DFT results

HgCdTe2 (P-4m2)
functional: PBEsol
elastic stiffness c44: 19.65 GPa
ν (Hill average): 0.351
vL (polycrystal): 2.958 km/s
transverse acoustic velocity vT in polycrystalline form: 1.416 km/s
ΘD (elastic): 145.8 K

orthorhombic Al8 Cu3 Ti1 (No. 21)
functional: HSE06
remark: doubtful: it includes the strain energy of another functional's geometry
enthalpy of formation: -0.05 eV atom⁻¹

Sc3Ti3FeBiSb (P-62c)
functional: PBEsol
density of states within about 0.4 eV of the Fermi energy: 1.098 states/eV per atom
electron spin polarization in an energy window around EF: 4.65 %
largest single-site spin moment (m_max): 0.911 μ_B
energy difference ΔE with respect to the P6̄ ordered configuration: 1.703 meV atom⁻¹

In6P3AsSb2 (P3m1)
functional: PBEsol
frequency of the lowest Γ-point optical mode (negative values denote imaginary frequencies): 20.09 cm^-1

tetragonal Mn1 Na2 Se4 Sn1 (No. 82), +1.2% uniaxial strain along [001]
functional: r2SCAN
largest single-site spin moment (m_max): 4.299 μ_B

hexagonal Mg2 O5 Sc2 (No. 194)
functional: MACE-MPA-0 (machine-learned potential)
Voigt–Reuss–Hill shear modulus: 50.49 GPa
Young's modulus (Voigt–Reuss–Hill average): 134.0 GPa
elastic stiffness c11: 213.6 GPa
elastic stiffness c12: 135.5 GPa
elastic stiffness c13: 65.62 GPa
elastic stiffness c33: 210.4 GPa

tetragonal La3 Mg4 Y1 (No. 123)
functional: r2SCAN
density of states within about 0.2 eV of the Fermi energy: 1.072 states/eV per atom

tetragonal Br4 Cs2 Mn1 (No. 139)
functional: HSE06
remark: not the ground state
calculated bandgap: 3.72 eV

PtCu3Al6 (P3m1), +1.2% biaxial strain in the (0001) plane
functional: BEEF-vdW
calculated bandgap: 0.00 eV

MnP (Pnma)
functional: r2SCAN
density of states within about 0.4 eV of the Fermi energy: 0.456 states/eV per atom
electron spin polarization in an energy window around EF: -39.34 %
largest single-site spin moment (m_max): 1.833 μ_B
experiment: ordered moment = 1.29 μB (for Mn, roughly, in the ferromagnetic phase)

monoclinic Mg2 Mn1 N4 Zr1 (No. 10)
functional: SevenNet-0 (machine-learned potential)
Voigt–Reuss–Hill shear modulus: 83.44 GPa
Young's modulus (Voigt–Reuss–Hill average): 217.0 GPa
ν (Hill average): 0.301
vL (polycrystal): 7.711 km/s
transverse acoustic velocity vT in polycrystalline form: 4.117 km/s
ΘD (elastic): 623.8 K

rhombohedral F6 Hg1 Pt1 (No. 148)
functional: MACE-MPA-0 (machine-learned potential)
remark: without LO-TO splitting
top zone-centre optical mode: 561 cm^-1

rhombohedral In4 Ni1 Pd2 (No. 166)
functional: SevenNet-l3i5 (machine-learned potential)
remark: without LO-TO splitting
top zone-centre optical mode: 201 cm^-1

rhombohedral As1 Cl3 (No. 148), at 1.5 GPa
functional: rev-vdW-DF2
frequency of the lowest Γ-point optical mode (negative values denote imaginary frequencies): 73.26 cm^-1

monoclinic C₂H₆N₄Se₂ (No. 14), at 4.5 GPa
functional: HSE06+D3
unit-cell edge length a: 6.367 Å
lattice parameter b: 4.128 Å
unit-cell parameter c: 11.65 Å
ρ: 3.014 g/cc
nearest-neighbor distance averaged over all atoms: 1.182 Å
minimum distance from H to its nearest neighbors: 1.020 Å

CsRhS2 (R3m)
functional: HSE06
calculated bandgap: 2.23 eV

trigonal In1 Po2 Sc1 (No. 164)
functional: PBEsol
frequency of the lowest Γ-point optical mode (negative values denote imaginary frequencies): 53.64 cm^-1

A15 V₃Pd (No. 223), +1.12% shear strain between [001] and [110]
functional: PET-OMAD-S (machine-learned potential)
strain energy Es: 0.378 meV atom⁻¹
tangential stress: 0.820 GPa

orthorhombic Si6 Ta1 V2 (No. 21), at 5 GPa
functional: r2SCAN
density of states within about 0.2 eV of the Fermi energy: 0.439 states/eV per atom

tetragonal Nb5 Si3 (No. 140), +3% uniaxial strain along [100]
functional: PBEsol
mean atomic volume: 16.1 Å³/atom
experiment: unstrained Nb5 Si3 (I4/mcm): volume = 15.91 Å³/atom (diffraction)

rhombohedral Al1 In1 Se6 Zn3 (No. 146), +3% biaxial strain in the (0001) plane, other dimensions held
functional: MVS
average electron effective mass: 0.20 m₀

monoclinic Ca1 Co1 S6 Sr2 (No. 14)
functional: HSE06
remark: doubtful: the run may have ended in a false, metastable or unconverged electronic or spin state
largest single-site spin moment (m_max): 0.212 μ_B

orthorhombic Ag2 Ca1 Ge1 O4 (No. 23), on the lattice of SrAg2GeO4
functional: r2SCAN
calculated bandgap: 0.00 eV

TiCoCuNi (F-43m)
functional: PBEsol
frequency of the lowest Γ-point optical mode (negative values denote imaginary frequencies): 105.7 cm^-1